Computed values

AuLaTe2 (Pc) by DFT-PBEsol → formation energy -0.82 eV/atom
CsHgSe3Y (Cmcm), +1.5% uniaxial strain along [010] by TASK → calculated band gap 2.47 eV; vs observed: unstrained CsHgSe3Y (Cmcm): band gap = 2.54 eV (single crystal, (001) face, single-crystal optical absorption)